MACE-MPA-0 (machine-learned potential) gives magnesium zinc selenide (Mg₅ZnSe₆) [P4/mmm] a compression modulus of 62 GPa.

In experiments on CdSe (P63mc), the density is 5.66 g/cm³ and a = 4.31 Å (hP4). PBE gives wurtzite cadmium selenide a mass density of 5.311 g/cc, an average nearest-neighbor distance ⟨dNN⟩ of 2.687 Å, an a of 4.391 Å, a lattice parameter c of 7.167 Å and a mean distance between the cadmium site and the 4 closest atoms of 2.689 Å.

PBE predicts that intermetallic YNb [P6̄m2] has a lowest optical phonon frequency at Γ (imaginary shown as negative) of 61.37 1/cm.

Measurements on CdS (P63mc) find a volume of 25.12 Å³/atom (diffraction). r²SCAN+SOC predicts that wurtzite cadmium sulfide [P6₃mc] has a volume per atom of 25.4 Å³ per atom.

PW91 predicts that LaAgOS [P3m1] (+6.75% shear strain between [1-100] and [0001]) has a theoretical band-gap energy of 0.17 eV.

PBEsol gives InBAlN₃ [P2₁] (-3.6% uniaxial strain along [010]) an a of 5.370 Å, a b-axis length of 4.663 Å, a lattice parameter c of 5.369 Å, a mass density of 5.542 g/cc, an average nearest-neighbor distance ⟨dNN⟩ of 1.728 Å and a shortest bond length from B to its first coordination sphere of 1.575 Å.

PBEsol predicts that Ge₄S₂SeTe [Pmmm] has a formation energy of -0.16 eV atom⁻¹.

LDA gives aluminum gallium antimonide (AlGaSb₂) [P4̄m2] a mass density of 5.029 g/cc, an average nearest-neighbor distance ⟨dNN⟩ of 2.629 Å, an a of 4.300 Å, a lattice parameter c of 6.075 Å and a mean distance between the antimony site and the 4 closest atoms of 2.632 Å.

PET-MAD-S 1.6 (machine-learned potential) gives lead dihydride [P4₂/mnm] (at 16 GPa) (remark: doubtful: it relaxed to a cell whose proportions differ from the given one's by over 8%) a lowest optical phonon frequency at Γ (imaginary shown as negative) of -502.0 1/cm.

SevenNet-0 (machine-learned potential) gives SiSn [Cm] a volume per atom of 27.3 Å³ per atom.

PBEsol predicts that Hf₂Si₂PI [P4mm] (-1% uniaxial strain along [001]) has an a of 3.567 Å, a lattice parameter c of 8.764 Å, a mass density of 8.502 g/cc, an average nearest-neighbor distance ⟨dNN⟩ of 2.661 Å, a shortest bond length from P to its first coordination sphere of 2.652 Å and a maximum first-shell P–neighbour separation r_max of 2.652 Å.

WC predicts that TaNbCN [P4/mmm] (-2.4% biaxial strain in the (100) plane) has a density of states within about 0.2 eV of the Fermi energy of 0.395 states/eV per atom and an average Fermi velocity of 8.671 10⁵ m/s.

LDA predicts that TaNbN2 [C2] (-2.4% uniaxial strain along [100]) has a hole effective mass (harmonic mean over directions) of 0.766 m₀.

PBEsol gives indium gallium aluminum oxide (InGa₂AlO₆) [R3] (+2.4% biaxial strain in the (0001) plane) (remark: without LO-TO splitting) a highest optical phonon frequency at Γ of 631 1/cm.

LDA predicts that germanium carbide [R3̄m] has a lowest optical phonon frequency at Γ (imaginary shown as negative) of 132.8 1/cm.

r2SCAN predicts that titanium orthosilicate [Cmmm] has a theoretical minimum direct band gap of 1.558 eV.